Computed values

## L10 FeNi, -1% biaxial strain in the (001) plane
PW91 results
density of states within about 0.2 eV of the Fermi level: 0.618 states/eV per atom
mean Fermi velocity: 4.685 10⁵ m/s
spin polarisation near the Fermi level: -23.62 %
largest spin moment on one atom: 2.528 μB
expt.: unstrained FeNi (alloy, Fm-3m): ordered moment = 2.6 μB (for Fe, neutron diffuse scattering)